Computed values

MgSnO2 (space group P21/m), shear strain of +2.4% between the [001] and [010] directions by r2SCAN+D3(BJ) → theoretical bandgap energy 2.01 eV
indium nitride (space group Fm-3m), cell parameters taken from PrN by r²SCAN → theoretical bandgap energy 0.00 eV; vs experiment: unstrained InN (P63mc): band gap 0.67 eV
La2MnTiO6 (space group Fm-3m) by LDA → theoretical bandgap energy 0.00 eV
GeSi2N4 (space group Pm), 5 GPa by rev-vdW-DF2 → theoretical bandgap energy 3.72 eV
Co3Ge2 (space group P-6m2), uniaxial [0001] strain of -1.5% by LDA → theoretical bandgap energy 0.00 eV
Ge2SSe (space group P21/m), uniaxial [100] strain of -1.6% by HSE06@PBE → theoretical bandgap energy 1.29 eV; vs experiment: unstrained Ge2SSe (alloy, Pnma): band gap 1.38 eV (polarised absorption and photoreflectance)
AuAlI4 (space group R-3m), 2 GPa by PBE+D3 → theoretical bandgap energy 0.00 eV
Sc2GaAlO6 (space group P-6m2), +0.75% biaxial strain in the (10-10) plane by PBEsol → theoretical bandgap energy 3.09 eV